{"compound": "ZnTa₂N₄", "space_group": "Fd3̄m, no. 227", "method": "LDA", "volume [Å³ per atom]": 11}
{"compound": "AgAlO2", "space_group": "P63/mmc", "experiment": "volume = 11.09 Å³/atom (diffraction)", "method": "PBEsol", "volume [Å³ per atom]": 11}
{"compound": "Mg₁₀GdY", "space_group": "C2/m, no. 12", "method": "HSE06", "volume [Å³ per atom]": 25}
{"compound": "Ti3AsN", "space_group": "P63/mmc", "method": "MS2", "volume [Å³ per atom]": 14}
{"compound": "AgZrPO5", "space_group": "C2/c", "method": "r2SCAN", "volume [Å³ per atom]": 13}
{"compound": "Mg₂Pd₃Sb", "space_group": "P3̄m1, no. 164", "system": "+1.2% (0001) biaxial strain", "method": "OFR2", "volume [Å³ per atom]": 17}
{"compound": "BaPt₃", "space_group": "R3̄m, no. 166", "system": "under uniaxial strain of -1.5% in the [112̄0] direction", "method": "HSE06", "volume [Å³ per atom]": 24}
{"compound": "MgSnS₃", "space_group": "R3̄, no. 148", "method": "HSE06+D3(BJ)", "volume [Å³ per atom]": 20}
{"compound": "Cd₂Hg₂Se₃Te", "space_group": "Pm, no. 6", "method": "vdW-DF2", "volume [Å³ per atom]": 35}
{"compound": "Cd₃Se₂Te", "space_group": "P3m1, no. 156", "method": "r²SCAN+SOC", "volume [Å³ per atom]": 31}
{"compound": "B1 ZnO", "system": "under uniaxial strain of -1% in the [001] direction", "experiment": "unstrained ZnO (P63mc): volume = 11.90 Å³/atom (293 K, diffraction)", "method": "r2SCAN", "volume [Å³ per atom]": 10}
{"compound": "CsAg₂Cl₃", "space_group": "Immm, no. 71", "method": "LDA", "volume [Å³ per atom]": 25}